Simulation summary

Crystal & Symmetry & System & measured & Theory & Result \\
\hline
beta-AlGaO3 & No. 12 & ε_[010] = -1.5%, uniaxial & - & PBEsol & harmonic average of the effective mass of holes over crystal directions 4.103 mₑ \\
LiTaO3 & R-3c & - & LiTaO3 (R3c): volume 10.57 Å³/atom (293 K, diffraction) & CHGNet 0.3.0 (machine-learned potential) & mean atomic volume 11.0 Å³ per atom \\